Computed values

diarsenic trioxide in P21/c, sheet, 1-layer by PBE+D3(BJ) => E_vac − E_CBM 2.28 eV
ordered K0.8Na0.2Cl(001) slab in I4/m, film thickness 12.3 Å by PBEsol => E_vac − E_CBM 1.28 eV
A-type lanthanum(III) oxide(0001) slab, film thickness 12.4 Å by PBE => E_vac − E_CBM 1.51 eV; vs lab value: La2O3 (P-3m1): electron affinity = 1.9 eV
sodium beryllium arsenide (NaBeAs) in P63/mmc, (11-20)-oriented surface, film thickness 3.8 Å by PBEsol => E_vac − E_CBM 2.66 eV
antiferrodistortive strontium titanium oxide(100) slab, film thickness 5.6 Å by r2SCAN+D3(BJ)-ATM => E_vac − E_CBM 2.16 eV; vs lab value: SrTiO3 (Pm-3m): electron affinity = 3.9 eV
ordered W0.5Mo0.5S1.5Se0.5 in Cm, sheet, 1-layer by vdW-DF-cx (remark: doubtful) => E_vac − E_CBM 4.41 eV
anatase-type tin(IV) oxide(110) slab, film thickness 5.7 Å by PBE => E_vac − E_CBM 4.90 eV; vs lab value: SnO2 (P42/mnm): electron affinity = 4.45 eV
monoclinic GeP in C2/m, sheet, 2 layers by r2SCAN => E_vac − E_CBM 4.04 eV
chromium thiobromide in Pmmn, sheet, 2-layer by rev-vdW-DF2 => E_vac − E_CBM 5.55 eV
rock-salt rubidium chloride(001) slab in Fm-3m, film thickness 10.0 Å by r2SCAN => E_vac − E_CBM 0.83 eV; vs lab value: RbCl (Fm-3m): electron affinity = 0.5 eV (film, photoelectric yield with synchrotron radiation)
SrPbPI in R3m, sheet, 1-layer by HSE03 (remark: doubtful) => E_vac − E_CBM 4.90 eV
rock-salt strontium monotelluride(110) slab, film thickness 18.7 Å by PBE => E_vac − E_CBM 2.70 eV; vs lab value: SrTe (Fm-3m): electron affinity = 2.4 eV (temperature dependence of conductivity and thermionic emission)
NaScZn4N4 in P2/m, (100) surface, 5.8 Å film by PBE0 => E_vac − E_CBM 1.88 eV
rubidium hexafluoroantimonate(11-20) slab in R-3, film thickness 7.7 Å by PBEsol => E_vac − E_CBM 4.42 eV
orthorhombic calcium dichloride(001) slab in Pnnm, film thickness 8.2 Å by PBEsol => E_vac − E_CBM 1.96 eV
silver hafnium nitride (AgHf2N3) in R-3m, (11-20)-oriented surface, film thickness 8.2 Å by PBEsol => E_vac − E_CBM 3.26 eV
TiFeI6 in R3, sheet, 1 layer by rVV10 => E_vac − E_CBM 5.15 eV
herzenbergite (stannous sulfide), sheet, 5-layer by LDA => E_vac − E_CBM 3.86 eV; vs lab value: SnS (Pnma): electron affinity = 3.65 eV (single crystal, 300 K, XPS and IPES)
theta-aluminium oxide(001) slab in C2/m, film thickness 22.0 Å by PBE => E_vac − E_CBM 3.72 eV; vs lab value: Al2O3 (phase not stated): electron affinity = 1.92 eV
orthorhombic perovskite barium zirconium trisulfide(100) slab, film thickness 10.6 Å by PBEsol => E_vac − E_CBM 4.88 eV
sodium magnesium arsenide (NaMgAs) in P4/nmm, (001)-oriented surface, film thickness 14.2 Å by PBEsol => E_vac − E_CBM 1.97 eV
mercury zinc telluride (Hg2ZnTe3) in Imm2, (010)-oriented surface, film thickness 13.8 Å by PBE+D3 => E_vac − E_CBM 4.16 eV
ZnPS3 in C2/m, sheet, 1-layer by HSE06@PBE => E_vac − E_CBM 3.34 eV
magnesium scandium gallium oxide (MgScGaO4) in R3m, (11-20)-oriented surface, film thickness 6.6 Å by PBE => E_vac − E_CBM 2.36 eV